First-principles data

the Hf-Ag-Cu compound Hf₂AgCu (P4mm) was studied in DFT-PBEsol, where its volume per atom equals 18 A^3/atom.
Within DFT-r2SCAN, RuFeP4 (P2/m) is found to have a volume per atom of 14 A^3/atom.
Within PET-OMat-S (machine-learned potential), 4H-SiC ((0001) in-plane biaxial strain of -2.4%) is found to have a volume per atom of 10 A^3/atom. When unstrained SiC (R3m) is measured, the volume is 10.35 Å³/atom (diffraction).
Cd3Hg2Zn3S8 (P3m1) (at 4.5 GPa) was studied in r2SCAN+SOC, where its volume per atom equals 22 A^3/atom.
the Pt-Cu compound Pt₄Cu (I4/mmm) was studied in DFT-HSE06, where its volume per atom equals 15 A^3/atom.
half-Heusler PbPtHf (F4̄3m) was studied in PET-OMat-S (machine-learned potential), where its volume per atom equals 23 A^3/atom.
cadmium mercury zinc selenide (CdHg₂Zn₂Se₅) (R3m) was studied in r2SCAN+D4, where its volume per atom equals 26 A^3/atom.
Within HISS, the Ti-Mo-Ni compound Ti₂MoNi (Cmmm) is found to have a volume per atom of 14 A^3/atom.
Within r2SCAN+D3(BJ), SrVZnF6 (P312) is found to have a volume per atom of 14 A^3/atom.
Within r2SCAN+D3(BJ), potassium copper antimonide (K₅CuSb₂) (R3̄m) is found to have a volume per atom of 35 A^3/atom.
Within DFT-HSE06, VW (Fd-3m) is found to have a volume per atom of 14 A^3/atom.
AlNbO4 (F-43m) was studied in DFT-r2SCAN, where its volume per atom equals 24 A^3/atom.